At the vdW-DF2 level, Ta5NbN6 (P-62m) shows a density of states within about 0.4 eV of the Fermi level of 0.115 states/eV per atom.
At the PBEsol level, an antimony atom occupying a silicon lattice site in ordered TiSi0.5Ge0.5 (Pmma, orthorhombic) (25% Sb doping) shows a density of states within about 0.4 eV of the Fermi level of 0.745 states/eV per atom.
At the PBEsol level, Sn substituting for Ge (site 1 of 2) in R8 Ge (R-3) (6.25% Sn) shows a density of states within about 0.4 eV of the Fermi level of 0.177 states/eV per atom.
According to PBE, a boron atom occupying a carbon lattice site (next to 6 Hf) in Hf3TaC4 (R-3m, rhombohedral) (1 out of 16) has a density of states within about 0.4 eV of the Fermi level of 0.220 states/eV per atom.
According to PBEsol, Zn4ZrP2As2 (P4/mmm, tetragonal) has a density of states within about 0.4 eV of the Fermi level of 0.175 states/eV per atom.
At the r2SCAN+D3(BJ) level, a neutral missing niobium atom (next to 3 C and 3 N) in Nb2WCN2 (P3m1, trigonal) (24-atom host supercell) shows a density of states within about 0.4 eV of the Fermi level of 0.193 states/eV per atom.
At the LDA level, a neutral missing titanium atom in TiIrO4 (Cmmm, orthorhombic) (24-atom host supercell) shows a density of states within about 0.4 eV of the Fermi level of 0.533 states/eV per atom.
According to r²SCAN, a neutral missing copper atom in L12 Cu3Ag (32-atom host supercell) has a density of states within about 0.4 eV of the Fermi level of 0.291 states/eV per atom.
At the PBEsol level, Y3TiCd5Si6 (P31m, trigonal) shows a density of states within about 0.4 eV of the Fermi level of 0.339 states/eV per atom and an energy of mixing from YTi2Si2 and YCd2Si2 in the P-3m1 structure of -22.14 meV/atom.
At the r²SCAN level, Ta (Im-3m) shows a density of states within about 0.4 eV of the Fermi level of 1.240 states/eV per atom, a shear modulus (Hill average) of 69.35 GPa, a Young's modulus (Hill average) of 186.8 GPa, an elastic constant C11 of 280.2 GPa, an elastic constant C12 of 164.2 GPa and an elastic constant C44 of 78.16 GPa. Experimentally, Ta (Im-3m) has a shear modulus of 68.65 GPa, a Young's modulus of 186 GPa (wire), a C11 of 267 GPa (bcc), a C12 of 160.9 GPa (bcc, 298 K) and a C44 of 81.82 GPa (single crystal, 300 K).
At the r²SCAN level, a neutral missing manganese atom in CsCl-type MnPd (32-atom host supercell) shows a density of states within about 0.4 eV of the Fermi level of 0.429 states/eV per atom, a spin polarisation near the Fermi level of -2.77 %, a net spin moment of the cell of 4.431 μB and a largest spin moment on one atom of 4.193 μB.
At the PW91 level, a neutral tantalum antisite on the scandium site in ScTaC2 (R-3m, rhombohedral) (28-atom host supercell) shows a density of states within about 0.4 eV of the Fermi level of 0.180 states/eV per atom.